Crystal; Symmetry; Case; Theory; Remark; Result; measured
AlGa₇P₈; R3m, rhombohedral; -; TASK; -; "theoretical width of the largest electronic gap close to E_F 2.354 eV; theoretical highest occupied to lowest unoccupied eigenvalue gap 2.354 eV"; -
Cs2PtCl4; P4/mmm; -; MS-B86bl; -; "theoretical width of the largest electronic gap close to E_F 2.335 eV; theoretical highest occupied to lowest unoccupied eigenvalue gap 2.335 eV"; -
HfSnO4; Pmmm; -; HSE06; -; "theoretical width of the largest electronic gap close to E_F 3.788 eV; theoretical highest occupied to lowest unoccupied eigenvalue gap 3.788 eV"; -
Al₂SiTe; I4̄2d, tetragonal; Ge_Al center, 1 in 16; DD-r2SCANH; doubtful; "theoretical width of the largest electronic gap close to E_F 0.793 eV; net μ_spin per cell 0.500 Bohr magnetons; highest spin magnetic moment among all atomic sites 0.108 Bohr magnetons"; -
Pt₃S₈Sn; -; 2D sheet; HSE03+SOC; -; "theoretical width of the largest electronic gap close to E_F 2.180 eV; theoretical highest occupied to lowest unoccupied eigenvalue gap 2.180 eV"; -
CdMgSe₃Zn; P6₃mc, hexagonal; neutral Zn_Cd center, 36-atom cell; HSE06; -; "theoretical width of the largest electronic gap close to E_F 2.118 eV; theoretical highest occupied to lowest unoccupied eigenvalue gap 2.118 eV"; -
BiLiSr; P4/nmm, tetragonal; Cd_Li center, 1 in 8; r²SCAN; -; "theoretical width of the largest electronic gap close to E_F 0.329 eV; theoretical highest occupied to lowest unoccupied eigenvalue gap 0.000 eV"; -
cubic perovskite O₃SiSr; -; Ir_Si center, 1 in 8; HSE06; -; "theoretical width of the largest electronic gap close to E_F 2.548 eV; net μ_spin per cell 1 Bohr magnetons"; -
Ga5Al2As6Sb; R3m; neutral Ga vacancy (site 4 of 5), 42-atom cell; HSE06; -; "theoretical width of the largest electronic gap close to E_F 0.206 eV; theoretical highest occupied to lowest unoccupied eigenvalue gap 0.000 eV; highest spin magnetic moment among all atomic sites 0.296 Bohr magnetons"; -
Cd₄HgSe₈Zn₃; P3m1, trigonal; neutral V_Cd center (site 4 of 4), 48-atom cell; r2SCAN+D4; -; "theoretical width of the largest electronic gap close to E_F 0.795 eV; theoretical highest occupied to lowest unoccupied eigenvalue gap 0.000 eV"; -
In2AlPSb2; P3m1; neutral In-on-Al antisite (next to 4 Sb), 48-atom cell; HISS; -; "theoretical width of the largest electronic gap close to E_F 0.306 eV; theoretical highest occupied to lowest unoccupied eigenvalue gap 0.306 eV"; -
BiO₄Ta; P1̄, triclinic; -; MS-PBEl; -; "theoretical width of the largest electronic gap close to E_F 3.160 eV; theoretical highest occupied to lowest unoccupied eigenvalue gap 3.160 eV"; band gap 3.06 eV (powder, UV-vis diffuse reflectance)
K2UO4; I4/mmm; neutral O vacancy (2-fold site), 35-atom cell; HISS; -; "theoretical width of the largest electronic gap close to E_F 1.678 eV; theoretical highest occupied to lowest unoccupied eigenvalue gap 1.225 eV; net μ_spin per cell 2 Bohr magnetons; highest spin magnetic moment among all atomic sites 1.145 Bohr magnetons"; -
Ba₂In₂O₅; Pmm2, orthorhombic; neutral V_In center (6-fold site), 36-atom cell; r²SCAN; -; "theoretical width of the largest electronic gap close to E_F 1.081 eV; theoretical highest occupied to lowest unoccupied eigenvalue gap 0.017 eV"; Ba2In2O5 (Ima2): optical gap 2.94 eV (at an unstated temperature, by diffuse reflectance spectroscopy, on a polycrystal)
Ge₃Si₄; R3̄m, rhombohedral; -; GGA-PBEsol; -; "theoretical width of the largest electronic gap close to E_F 0.308 eV; theoretical highest occupied to lowest unoccupied eigenvalue gap 0.308 eV"; -
CrF₆Mo; R3̄, rhombohedral; neutral Mo_Cr center, 32-atom cell; r²SCAN; -; "theoretical width of the largest electronic gap close to E_F 1.351 eV; theoretical highest occupied to lowest unoccupied eigenvalue gap 1.351 eV"; -
GeSi2N4; P21/m; Sb substituting for Si (site 1 of 2), 1 in 8; HSE06; -; "theoretical width of the largest electronic gap close to E_F 2.453 eV; theoretical highest occupied to lowest unoccupied eigenvalue gap 0.000 eV"; -
Al₃As₂InSb₂; R3m, rhombohedral; -; GGA-PBEsol; -; "theoretical width of the largest electronic gap close to E_F 0.380 eV; theoretical highest occupied to lowest unoccupied eigenvalue gap 0.380 eV"; -
Mg4Zn4S7Se; P3m1; neutral S vacancy (site 3 of 7), 48-atom cell; HISS; -; "theoretical width of the largest electronic gap close to E_F 3.234 eV; theoretical highest occupied to lowest unoccupied eigenvalue gap 3.234 eV"; -
Ba3In2WO9; P-3m1; -; MGGAC; -; "theoretical width of the largest electronic gap close to E_F 2.924 eV; theoretical highest occupied to lowest unoccupied eigenvalue gap 2.924 eV"; -
2H-BaNiO3; P63/mmc; -; HSE06; -; "theoretical width of the largest electronic gap close to E_F 3.170 eV; theoretical highest occupied to lowest unoccupied eigenvalue gap 3.170 eV"; -
FeMnSnTa; F4̄3m, cubic; -; HSE06; -; "theoretical width of the largest electronic gap close to E_F 1.350 eV; theoretical highest occupied to lowest unoccupied eigenvalue gap 1.350 eV"; -
MgTe₃Zn₂; P2₁, monoclinic; Au_Zn center (site 1 of 2), 1 in 8; HSE06; -; "theoretical width of the largest electronic gap close to E_F 1.887 eV; theoretical highest occupied to lowest unoccupied eigenvalue gap 0.000 eV"; -
BeCl₃Rb; C2/m, monoclinic; neutral Hᵢ center, 30-atom cell; HSE06; -; "theoretical width of the largest electronic gap close to E_F 4.427 eV; theoretical highest occupied to lowest unoccupied eigenvalue gap 4.427 eV; net μ_spin per cell 1 Bohr magnetons"; -
Pb₄Se₃Sn₂Te₃; P1, triclinic; -; GGA-PBEsol; -; "theoretical width of the largest electronic gap close to E_F 0.217 eV; theoretical highest occupied to lowest unoccupied eigenvalue gap 0.217 eV"; -
CdHg₂Te₆Zn₃; Cm, monoclinic; -; HSE06; -; "theoretical width of the largest electronic gap close to E_F 1.145 eV; theoretical highest occupied to lowest unoccupied eigenvalue gap 1.145 eV"; -
CrF₆Li₂; P4₂/mnm, tetragonal; -; HSE06; doubtful; theoretical width of the largest electronic gap close to E_F 3.020 eV; -
Hf₂LiO₆Sc; R3, rhombohedral; -; TM; -; "theoretical width of the largest electronic gap close to E_F 4.744 eV; theoretical highest occupied to lowest unoccupied eigenvalue gap 4.744 eV"; -
Ga3Se2S; P3m1; -; DD-RSH-CAM; -; "theoretical width of the largest electronic gap close to E_F 2.188 eV; theoretical highest occupied to lowest unoccupied eigenvalue gap 2.188 eV"; -
As₄Ga₈P₃Sb; Pm, monoclinic; neutral P_As center (site 3 of 4), 32-atom cell; GW (G0W0 from r2SCAN); -; "theoretical width of the largest electronic gap close to E_F 1.335 eV; theoretical highest occupied to lowest unoccupied eigenvalue gap 1.335 eV"; -
N₆Sr; Fddd, orthorhombic; Si_N center (3-fold site), 1 in 36; GGA-PBEsol; -; "theoretical width of the largest electronic gap close to E_F 1.323 eV; theoretical highest occupied to lowest unoccupied eigenvalue gap 0.607 eV"; -
GeO₄Si; P4̄2₁m, tetragonal; neutral V_Ge center, 24-atom cell; HSEsol; -; "theoretical width of the largest electronic gap close to E_F 3.013 eV; net μ_spin per cell 4 Bohr magnetons; highest spin magnetic moment among all atomic sites 0.626 Bohr magnetons"; -